{"compound": "γ-CuI", "method": "DFT-HSE06", "calculated band gap [eV]": 2.71, "measured": "band gap = 3.1 eV (approximate value)"}
{"compound": "tetragonal Cs₂HgS₂", "space_group": "I4/mmm, #139", "method": "DFT-HSE06", "calculated band gap [eV]": 3.11}
{"compound": "Co2GeO6", "space_group": "C2/m", "method": "DFT-r2SCAN", "calculated band gap [eV]": 0.44}
{"compound": "trigonal Lu₂O₂S", "space_group": "P3̄m1, #164", "method": "DFT-r2SCAN", "calculated band gap [eV]": 3.53, "measured": "band gap = 4.48 eV (powder, diffuse reflectance)"}
{"compound": "rhombohedral Rb₂CaHf₃O₈", "space_group": "R3̄m, #166", "method": "DFT-r2SCAN", "calculated band gap [eV]": 4.82}
{"compound": "monoclinic IBr₂Cl", "space_group": "P2₁/m, #11", "method": "DFT-HSE06", "calculated band gap [eV]": 2.28}
{"compound": "hexagonal Y₂SiCl₂", "space_group": "P6₃mc, #186", "method": "r2SCAN+rVV10", "calculated band gap [eV]": 0.13}
{"compound": "RbLaTi2O6", "space_group": "Amm2", "method": "DFT-HSE06", "calculated band gap [eV]": 3.61}
{"compound": "rhombohedral CaBi₂Br₂", "space_group": "R3̄m, #166", "method": "DFT-HSE06", "calculated band gap [eV]": 0.97}
{"compound": "monoclinic IO₂F", "space_group": "C2, #5", "method": "DD-r2SCANH with spin-orbit coupling", "calculated band gap [eV]": 4.74}
{"compound": "tetragonal VO(AsO₄)", "space_group": "P4/n, #85", "method": "DFT-HSE06", "calculated band gap [eV]": 3.81}
{"compound": "orthorhombic NaNH₂", "space_group": "Pmmn, #59", "method": "DFT-HSE06", "calculated band gap [eV]": 3.62}
{"compound": "monoclinic KGeClF₂", "space_group": "P2₁/m, #11", "method": "DFT-HSE06", "calculated band gap [eV]": 4.50}
{"compound": "Rb2Pd3S4", "space_group": "Fddd", "method": "DFT-HSE06", "calculated band gap [eV]": 2.34}
{"compound": "delafossite AgTaN₂", "space_group": "R3̄m, #166", "method": "DFT-HSE06", "calculated band gap [eV]": 1.77}
{"compound": "WIrGa", "space_group": "F-43m", "method": "DFT-HSE06", "calculated band gap [eV]": 0.15}
{"compound": "trigonal CsGeSiH", "space_group": "P3m1, #156", "method": "DFT-HSE06", "calculated band gap [eV]": 1.92}
{"compound": "orthorhombic LuReSi", "space_group": "Pnma, #62", "method": "DFT-r2SCAN", "calculated band gap [eV]": 0.00}
{"compound": "cubic ordered Cs₀.₅Rb₀.₅Cl", "space_group": "Fm3̄m, #225", "method": "DFT-HSE06", "calculated band gap [eV]": 6.60}
{"compound": "monoclinic Cs₂KBiBr₆", "space_group": "P2₁/c, #14", "method": "DFT-HSE06", "calculated band gap [eV]": 4.32}
{"compound": "orthorhombic HoO(IO₃)", "space_group": "Pca2₁, #29", "method": "r2SCAN+D4", "remark": "4f levels left out", "calculated band gap [eV]": 3.02}
{"compound": "tetragonal LaNiSb₃", "space_group": "I4mm, #107", "method": "DFT-r2SCAN", "calculated band gap [eV]": 0.00}
{"compound": "tetragonal ordered MnSe₀.₂₅S₀.₇₅", "space_group": "P4/mmm, #123", "method": "DFT-HSE06", "calculated band gap [eV]": 2.60}
{"compound": "orthorhombic KTlBi₂S₄", "space_group": "Imma, #74", "method": "r2SCAN+rVV10", "calculated band gap [eV]": 0.38}
{"compound": "rocksalt CsF", "system": "start: r²SCAN", "method": "GW (G0W0 from r2SCAN)", "calculated band gap [eV]": 9.05, "measured": "band gap = 9.9 eV (rocksalt)"}
{"compound": "tetragonal LuCoIn₅", "space_group": "P4/mmm, #123", "method": "DFT-r2SCAN", "calculated band gap [eV]": 0.00}
{"compound": "GaOBr", "space_group": "Pmmn", "method": "DFT-HSE06", "calculated band gap [eV]": 3.88}
{"compound": "rhombohedral HgAsO₃", "space_group": "R3, #146", "method": "DFT-r2SCAN", "calculated band gap [eV]": 2.27}
{"compound": "tetragonal MgPb₂H", "space_group": "P4/nmm, #129", "method": "DFT-r2SCAN", "calculated band gap [eV]": 0.00}
{"compound": "trigonal CsYbAuHg₃", "space_group": "P3m1, #156", "method": "DFT-PBEsol", "calculated band gap [eV]": 0.00}
{"compound": "KBaBi", "space_group": "Pnma", "method": "HSE06+D3", "calculated band gap [eV]": 1.03}
{"compound": "cubic Li₃HS", "space_group": "Pm3̄m, #221", "method": "DFT-HSE06", "calculated band gap [eV]": 5.22}